At the MACE-MPA-0 (machine-learned potential) level, Mn substituting for Cr in Cr3Ga (Pm-3n) (1 in 24) shows a substitution energy of 0.01 eV. At the DFT-LDA level, a sheet of GeBrI (P3m1) (1 layer) shows a computed smallest direct gap of 2.709 eV. According to DFT (PBE), a (100)-oriented PtRu2GaAl2 surface (Cmmm) (10.6 Å film) has a mean distance to the nearest neighbour of 2.591 Å, a distance between the film's outermost nuclei of 8.869 Å and a shortest distance between two atoms of 2.571 Å. According to DFT-LDA, a (100)-oriented Li2LuCl5 surface (I4/m) (12.1 Å film) has an ionization potential of 7.45 eV. At the GLLB-SC level, MgCdZn2Te4 (Cm) shows a hole mass (harmonic mean over directions) of 0.269 m_e. At the rev-vdW-DF2 level, a 2D sheet of SnSb2Te4 (R-3m) (1 layer) shows an electron affinity of 4.44 eV. According to r2SCAN+D3(BJ)+SOC, a sheet of ZrSnSe4 (P2/m) (1 layer) has a density of states within about 0.2 eV of the Fermi level of 0.165 states/eV per atom. According to DFT (r2SCAN), NiAsSe (P213) has a density of states within about 0.4 eV of the Fermi level of 0.480 states/eV per atom. At the PET-OMat-S (machine-learned potential) level, Ga3Al3As3Bi2Sb (Cm) shows a lowest optical phonon at the zone centre (negative if imaginary) of 48.62 cm⁻¹. At the DFT (PBEsol) level, Cu2CdSnS4 (Fmm2) shows a lattice constant a of 7.834 Å, a lattice constant b of 7.837 Å, a lattice constant c of 10.82 Å, a density of 4.865 g/cm³, a mean distance to the nearest neighbour of 2.335 Å and a mean distance from S to its 4 nearest neighbours of 2.385 Å. Experiment gives Cu2CdSnS4 (tetragonal, I-42m) a density of 4.77 g/cm³ (X-ray density). According to DFT (PBE), a (001)-oriented rutile CrO2 surface (P42/mnm) (5.8 Å film) has a net magnetic moment of 0.67 μB per atom. At the HSE06@PBE level, Bi substituting for Sb (site 1 of 2) in a sheet of GeSb2Te4 (1 in 8) (remark: doubtful) shows an electron affinity of 4.05 eV. According to AM05, TeSe2 (P1) (remark: doubtful: it includes the strain energy of another functional's geometry) has an energy of mixing from Te and Se in the P3121 structure of -15.64 meV/atom. According to PET-MAD-S 1.6 (machine-learned potential), a (001)-oriented rutile SnO2 surface (8.1 Å film) has a surface energy of 2.20 J/m². According to DFT (PBE), Si3Ge2Sn (P3m1) has an elastic constant C44 of 40.85 GPa. At the PET-MAD-S 1.6 (machine-learned potential) level, PbSi5Ge3C3 (Cm) shows a volume of 16.6 Å³ per atom. According to DFT-LDA, Pt6NiIrSi8 (Cm) (remark: doubtful: it includes the strain energy of another functional's geometry) has an energy of mixing from Pt3NiSi4 and Pt3IrSi4 in the Cm structure of 0.884 meV/atom. According to DFT (PBEsol), Cs2SiF6 (Fm-3m) has a volume of 19.3 Å³ per atom. In experiments on it, the volume is 19.52 Å³/atom (diffraction). At the PW91 level, a (110)-oriented rock-salt TlBr surface (Fm-3m) (18.6 Å film) (remark: doubtful: it includes the strain energy of another functional's geometry) shows a surface energy of 0.12 J/m². At the DFT (PBEsol) level, the (010) surface of HfTiGe2 (Amm2) (7.6 Å film) shows a work function of 3.91 eV. According to HSEsol, a (11-20)-oriented B2NP surface (R3m) (10.2 Å film) (remark: doubtful: the step to a band edge, which was taken from another method's bands, may not hold here) has a computed band gap of 0.73 eV. According to PBEsol+D3(BJ), Ag2CuSn (P21/m) (remark: doubtful: it includes the strain energy of another functional's geometry) has a formation energy of 0.02 eV per atom. According to DFT (PBEsol), a (110)-oriented rock-salt MgSe surface (Fm-3m) (11.7 Å film) has a surface energy of 0.80 J/m². According to DFT (PBE), a (100)-oriented delta-Ni2Si surface (7.5 Å film) has a surface energy of 1.77 J/m².